compound & symmetry & case & method & remark & result & experiment \\
\hline
hcp Gd & P63/mmc & - & rev-vdW-DF2 & - & second-order elastic constant C33 73.5 GPa; second-order elastic constant C44 20.1 GPa; second-order elastic constant C66 23.4 GPa & C33 71.23 GPa (quoted from Palmer), C44 20.8 GPa (hexagonal, single crystal, 298 K) \\
phase II CsNO3 & - & - & HSE06+D3 & - & calculated band gap Eg 5.58 eV & - \\
K2CuGa3Se6 & C2/c & geometry: r2SCAN-rVV10 & r2SCAN0 & - & calculated band gap Eg 3.33 eV & - \\
CaFe4Sb12 & Im-3 & - & MS2 & - & Fe spin magnetic moment ms 0.85 μB & - \\
LuNi & Pnma & - & RPBE & - & enthalpy of formation -0.48 eV atom⁻¹ & formation enthalpy -94.59 kJ/mol, or -0.4902 eV/atom (powder, high-temperature direct synthesis calorimetry) \\
NbF5 & C2/m & on the r2SCAN+rVV10 structure & RPA & - & cohesive energy 4.84 eV atom⁻¹ & - \\
ceria (CeO2) & - & geometry: r2SCAN & r2SCAN with spin-orbit coupling, by independent particles and with the shift to HSE06's gap, where absorption reaches 1 per μm & by direct transitions alone, 0.15 eV above the indirect gap & calculated optical bandgap 3.60 eV & band gap 3.2 eV (fluorite, single crystal, UV-visible absorption) \\
PdCrO2 & R-3m & - & rev-vdW-DF2 & - & atomic volume 11.1 Å³ per atom & - \\
RhSi & P21/c & - & SCAN & - & enthalpy of formation -0.91 eV atom⁻¹ & RhSi (P213): formation enthalpy -122.17 kJ/mol \\
rock-salt LaTe & Fm-3m & - & MS2 & - & bulk modulus B 60 GPa & bulk modulus 60.6 GPa \\
ilmenite-type MnTiO3 & - & - & r2SCAN+D3 & D3 may have made this false; without LO-TO splitting & highest phonon wavenumber at q = 0 (without LO–TO splitting) 667 cm^-1 & highest zone-centre phonon 684 cm⁻¹ (ilmenite, ceramic, 300 K, Raman spectroscopy) \\
GdB6 & Pm-3m & - & PBEsol & in its own antiferromagnetic order & net magnetic moment μ 0.00 μ_B/atom & - \\
B1 PbS & - & - & r2SCAN0 & - & atomic volume 26.4 Å³ per atom & volume 25.86 Å³/atom (120 K, diffraction) \\
GdAl2 & Fd-3m & - & r2SCANh & - & lattice constant a 7.889 Å & a = 7.9 Å (powder) \\
rock-salt LaP & Fm-3m & - & PBEsol & - & enthalpy of formation -1.56 eV atom⁻¹ & formation enthalpy -72.2 kcal/mol (NaCl type) \\
Er2CdS4 & Fd-3m & - & PBEsol & - & lattice constant a 11.051 Å & a = 11.135 Å (spinel) \\
monoclinic GaTe & - & geometry: r2SCAN-rVV10 & r2SCAN & of the electrons alone, at long wavelengths & refractive index 2.94; optical anisotropy Δn 0.359 & - \\
Ta4AlC3 MAX phase & - & - & vdW-DF2 & - & atomic volume 13.6 Å³ per atom & volume 12.64 Å³/atom (293 K, diffraction) \\
half-Heusler LiZnP & - & geometry: r2SCAN & GLLB-SC & - & calculated smallest direct band-gap energy Eg,dir 2.63 eV & - \\
chalcopyrite ZnGeAs2 & - & - & SCAN & - & longitudinal acoustic velocity (vL) 4.90 km s⁻¹; shear sound velocity 2.86 km s⁻¹; Debye temp. 332 K & transverse speed of sound 2.73 km/s, Debye temperature 263 K (from elastic constants) \\
ZrGeTe4 & Cmc21 & - & r2SCANh & - & lattice constant a 4.025 Å; unit-cell edge length b 16.805 Å; lattice constant c 11.130 Å & a = 3.986, b = 15.95, c = 11.021 Å (orthorhombic layered, single crystal XRD, on the paper's own axes) \\
LaVO4 & P21/c & - & r2SCANh & without LO-TO splitting & highest phonon wavenumber at q = 0 (without LO–TO splitting) 914 cm^-1 & highest zone-centre phonon 882 cm⁻¹ (single crystal, polarized Raman) \\
Cs5P5Se12 & P-4 & - & HSE06 & - & atomic volume 35.8 Å³ per atom & volume 33.46 Å³/atom (292 K, diffraction) \\
cubic ThO2 & - & - & PET-MAD, Reuss's bound at 300 K, on a structure that the potential relaxed and DFT didn't & - & bulk modulus B 163 GPa & bulk modulus 193 GPa (fluorite) \\